Computed values

potassium magnesium iron fluoride K2MgFeF6 in C2/m | r2SCAN+rVV10 | magnetization M 0.40 μ_B/atom
D022 Ga3Ta | PET-OMAD-S (machine-learned potential) | V/N 15.4 Å³ per atom; vs lab value: volume 16.05 Å³/atom (diffraction)
hexagonal lanthanum(III) chloride | r²SCAN | ρ 3.793 g/cm3 | mean nearest-neighbour (NN) spacing 2.953 Å | lattice constant a 7.530 Å | unit cell dimension c 4.373 Å | mean bond length between the Cl site and its 11 nearest neighbours 3.300 Å; vs lab value: density 3.86 g/cm³ (single crystal), a = 7.48, c = 4.38 Å (Y(OH)3 type)
Ge5Si9 in C2, +1.6% biaxial strain in the (001) plane | GGA-PBE | V/N 22.1 Å³ per atom
SiGe in P63mc, -4.5% biaxial strain in the (11-20) plane | GFN1-xTB (tight binding) | V/N 22.0 Å³ per atom
In2PAs in P-4m2, under biaxial strain of +2.25% in the (001) plane | PBE+D3 | wavenumber of the lowest-lying optical phonon at the Brillouin zone centre (negative if imaginary) 53.08 1/cm
PdNi3In2 intermetallic in P-6m2, (0001) plane strained biaxially by -1.5%, remaining dimensions unchanged | GGA-PBE | density of states within about 0.2 eV of the Fermi energy 0.806 states/eV per atom
Sb2GaP3 in Imm2 | GGA-PBEsol | G_Hill 27.12 GPa | polycrystalline Young's modulus (Hill) 62.75 GPa | Poisson's ratio ν_H in the Hill approximation 0.157 | v_L (polycrystal) 3.548 km s⁻¹ | polycrystalline shear wave velocity 2.263 km s⁻¹ | θ_D from elastic constants 267.4 K
GaN in Fm-3m, on the lattice of ScN | GGA-PBE | compression modulus 85 GPa; vs lab value: GaN (NaCl type, Fm-3m): bulk modulus 208 GPa (bulk material, high-pressure phase, high-pressure X-ray diffraction)
RuCuAl4 intermetallic in P4/mmm, shear strain of +2.25% between the [100] and [001] directions | GGA-PBEsol | density of states within about 0.2 eV of the Fermi energy 0.347 states/eV per atom | total energy per atom referenced to zero strain 1.176 meV per atom | σ_shear 1.009 GPa
B1 zinc(II) oxide | PET-MAD-S 1.6 (machine-learned potential) | V/N 9.7 Å³ per atom; vs lab value: ZnO (P63mc): volume 11.90 Å³/atom (298 K, diffraction)
Zn2SiGeAs4 in Pc | r²SCAN | hole effective mass (harmonic mean over directions) 0.183 m_e
Al4Ga2PAs5 in P3m1, shear strain of +1.2% between the [0001] and [1-100] directions | GFN1-xTB (tight binding) | total energy per atom referenced to zero strain 0.244 meV per atom | σ_shear 0.292 GPa
zinc telluride in P63mc | HSE06@PBE | calculated E_g^dir 2.240 eV; vs lab value: ZnTe (F-43m): band gap 2.26 eV (bulk)
cadmium sulphide in P-6m2 | r²SCAN (remark: doubtful) | density of states within about 0.4 eV of the Fermi energy 0.104 states/eV per atom
yttrium scandium indium nitride YSc2InN4 in I4/mmm, -3% uniaxial deformation along [110] | PET-MAD-S 1.6 (machine-learned potential) | V/N 12.4 Å³ per atom